First-principles data

Formula & Space group & Case & experiment & Theory & Remark & Result \\
\hline
ordered W0.5Mo0.5S1.5Te0.5 & #156 & neutral antisite S on the Te sublattice, relative to the pure elements, supercell of 24 atoms & - & r2SCAN+D3(BJ) & - & energy of formation -1.62 eV \\
PbSn3O4 & #99 & - & - & DFT (LDA) & - & calculated direct gap Eg,dir 0.183 eV \\
CoCuAl & F-43m & - & - & DFT-r2SCAN & doubtful: two programs disagree under PBEsol & maximum local spin moment 1.606 Bohr magnetons \\
rock-salt yttrium(III) nitride(001) & #225 & film 4.9 angstroms in thickness & - & DFT (LDA) & doubtful: it includes the strain energy of another functional's geometry & surface energy 1.22 J m-2 \\
delafossite copper indium oxide & #166 & neutral antisite In on the Cu sublattice, relative to the pure elements, supercell of 28 atoms & - & DFT-PBE & - & energy of formation 0.11 eV \\
ordered In0.5Ga0.5AlO3 & #146 & neutral antisite In on the Al sublattice (site 1 of 2), 40-atom host supercell & - & DFT-PBE & - & calculated largest spacing between adjacent energy levels near the Fermi level 2.824 eV; calculated gap between the highest occupied and lowest unoccupied levels 2.824 eV \\
NiAs-type nickel bismuthide(11-20) & - & film 6.2 angstroms in thickness & - & DFT-r2SCAN & - & ⟨dNN⟩ 2.620 Å; height difference between the highest and lowest nuclei in the film 4.189 Å; shortest interatomic distance 2.578 Å \\
trirutile magnesium antimonate(100) & - & film 9.4 angstroms in thickness & - & r2SCAN+D4 & - & valence band maximum below the vacuum level 8.59 eV \\
alpha-niobium hemicarbide & #62 & - & - & DFT-PBEsol & - & electronic DOS in a window of about ±0.4 eV centered on the Fermi energy 0.476 states/eV per atom \\
ordered NiGe0.5Si0.5 & #26 & - & - & DFT-PBEsol & doubtful: it includes the strain energy of another functional's geometry & enthalpy of formation -0.46 eV/atom \\
GaP (gallium monophosphide) & - & As atom occupying a P lattice site, 1/16 substitution & - & DFT-PBEsol & - & lattice parameter a 5.449 Å; average distance from the dopant site to its 4 nearest neighbors 2.424 Å; relative change in volume per atom 0.743 % \\
HfCd & #129 & - & - & r2SCAN+D3(BJ) & - & enthalpy of formation -0.10 eV/atom \\
BeAgGaS3 & #2 & - & - & DFT (LDA) & - & lattice parameter a 6.445 Å; lattice parameter b 6.458 Å; unit-cell parameter c 7.186 Å \\
NaNO2 (sodium nitrite) & #44 & neutral Na interstitial, 32-atom host supercell & - & DFT-r2SCAN & - & maximum host-atom displacement Δr_max 0.386 Å \\
Pd6SiGe2 & P-6 & - & - & LDA (VWN) & - & electronic DOS in a window of about ±0.4 eV centered on the Fermi energy 0.227 states/eV per atom \\
WTiC2 & #166 & neutral missing W atom, 28-atom host supercell & - & LAK & - & electronic DOS in a window of about ±0.4 eV centered on the Fermi energy 0.274 states/eV per atom \\
beta-platinous iodide & - & - & PtI2 (phase not stated): formation enthalpy = -16.7 kJ/mol (298 K) & MACE-MPA-0+D3(BJ) (machine-learned potential) & - & enthalpy of formation -0.43 eV/atom \\
rock-salt lead monotelluride & - & - & shear modulus = 21.1 GPa (300 K, ultrasonic pulse-echo), Young's modulus = 58 GPa, C11 = 108 GPa (303.2 K, measured by Houston et al.), C12 = 7.64 GPa (altaite, 298 K), C44 = 13 GPa (rock salt, 300 K) & DFT-PBE & - & GH 23.78 GPa; modulus of elasticity (Hill average) 59.21 GPa; elastic stiffness constant C11 104.1 GPa; elastic stiffness constant C12 6.03 GPa; elastic stiffness constant C44 13.97 GPa; highest Gamma-point phonon wavenumber of the calculated cell 70.38 cm-1 \\
zinc-blende Si0.5Ge0.5(110) & - & 9.9 Å thick hydrogen-passivated film & - & DFT-PBE & - & calculated direct gap Eg,dir 1.115 eV \\
fergusonite yttrium orthoniobate(110) & - & film 14.4 angstroms in thickness & - & optB88-vdW & - & CBM depth below vacuum 2.15 eV \\
GeBiTe2(11-20) & #166 & film 4.1 angstroms in thickness & - & BLYP & doubtful: it includes the strain energy of another functional's geometry & surface energy -0.03 J m-2 \\
layered hexagonal aluminium nitride(11-20) & - & film 13.2 angstroms in thickness & - & DFT-PBE & doubtful: it includes the strain energy of another functional's geometry & surface energy 2.01 J m-2 \\
MoPt2-type VPt2 & Immm & (010) surface, 5.7 Å film & - & DFT-r2SCAN & doubtful: it includes the strain energy of another functional's geometry & surface energy 2.90 J m-2 \\
hcp Ag & P63/mmc & (0001) surface, 4.8 Å film & Ag (Fm-3m): mean surface energy = 1.14 J/m² (crystal-vapor) & WC & doubtful: it includes the strain energy of another functional's geometry & surface energy 0.97 J m-2 \\